First-principles data

Task: estimate the PET-OMat-S (machine-learned potential) result for Zr2CoPdSi2 [C2/m].
Answer: formation energy -0.84 eV/atom

Task: estimate the HSE06 result for SbAlO3 [R3m].
Answer: formation energy -2.13 eV/atom

Q: What does r²SCAN give for Fe2YLaCSi2 [Cm] (uniaxially strained by -2.4% along [010])?
A: The volume is 16.5 Å³/atom.

Q: What does r²SCAN give for Al3Cu3Ag [I4mm]?
A: The theoretical band gap is 0.00 eV.

Q: What does PBEsol give for MoPt2-type Ni2V (under +3% shear between [010] and [100])?
A: The density of states within about 0.2 eV of the Fermi level is 0.857 states/eV per atom, the mean Fermi velocity is 3.491 10⁵ m/s, the energy relative to the unstrained cell is 4.544 meV/atom and the shear stress is 4.408 GPa.

Task: estimate the HSE06+D3 result for C6H18N8O6S2 [P-1] (-3.6% (001) biaxial strain).
Answer: volume 8.7 Å³/atom
Experiment gives unstrained C6H18N8O6S2 (P-1) a volume of 9.19 Å³/atom (100 K, diffraction).

Task: estimate the PBEsol result for Ni5Os4 [I4/mmm].
Answer: bulk modulus 300 GPa

Q: What does HSE06+D3(BJ) give for C7H7Cl2CuN7 [P-1] (at a pressure of 1.5 GPa)?
A: The theoretical band gap is 2.61 eV.

Task: estimate the PBEsol result for MgCuS2 [P3m1] (remark: without LO-TO splitting).
Answer: highest zone-center phonon 368 cm-1

Task: estimate the PBEsol result for Ga4InHgS8 [P-42m] (with the lattice vectors of HgInGa4Se8).
Answer: density of states within about 0.4 eV of the Fermi level 0.246 states/eV per atom

Q: What does r²SCAN give for Al2SbBi [R-3m]?
A: The theoretical band gap is 0.00 eV.

Q: What does mBEEF give for NiCo5Se8 [F-43m]?
A: The density of states within about 0.4 eV of the Fermi level is 0.600 states/eV per atom.

Q: What does MACE-MPA-0 (machine-learned potential) give for CoRh5 [P4/mmm] (uniaxially strained by -3% along [001])?
A: The volume is 13.6 Å³/atom.

Q: What does SevenNet-0 (machine-learned potential) give for TiCuSi [P63/mmc]?
A: The shear modulus (Hill average) is 64.10 GPa, the Young's modulus (Hill average) is 170.0 GPa, the elastic constant C11 is 242.9 GPa, the elastic constant C12 is 125.3 GPa, the elastic constant C13 is 133.0 GPa and the elastic constant C33 is 204.4 GPa.

Q: What does HSE06+D3(BJ) give for Ga2NP [Pmma] (remark: doubtful: it includes the strain energy of another functional's geometry)?
A: The formation energy is -0.09 eV/atom.

Task: estimate the r2SCAN+D3(BJ) result for SiSe2 [Ibam] (+0.75% uniaxial strain along [100]) (remark: doubtful: it relaxed to a cell whose proportions differ from the given one's by over 8%).
Answer: theoretical band gap 2.06 eV
In the lab, unstrained SiSe2 (phase not stated) shows a band gap of 2.4 eV.

Q: What does PBEsol give for NbGaBa2O6 [P4/mmm] (-2.4% [100] uniaxial strain, lateral dimensions fixed)?
A: The energy relative to the unstrained cell is 7.964 meV/atom and the uniaxial stress, positive in tension is -8.507 GPa.

Q: What does r²SCAN give for TaWCu2Rh2 [Imm2]?
A: The density of states within about 0.2 eV of the Fermi level is 0.901 states/eV per atom.

Task: estimate the LDA result for ZnMgO2 [I-42d].
Answer: electron effective mass 0.27 m_e

Q: What does HSE06 give for In3AuPt2La3 [P-62m]?
A: The density of states within about 0.2 eV of the Fermi level is 0.519 states/eV per atom.

Q: What does rSCAN give for BaFeTeO6 [P312]?
A: The hole mass (harmonic mean over directions) is 3.920 m_e and the largest spin moment on one atom is 1.809 μB.

Task: estimate the r²SCAN result for CdPdCs2Br6 [I4/mmm].
Answer: theoretical band gap 0.76 eV

Task: estimate the PBEsol result for Cu2BaSi [P63/mmc].
Answer: density of states within about 0.2 eV of the Fermi level 0.398 states/eV per atom

Q: What does PET-OMat-S (machine-learned potential) give for Hf2Ti3Mo2N7 [R3m]?
A: The bulk modulus is 266 GPa.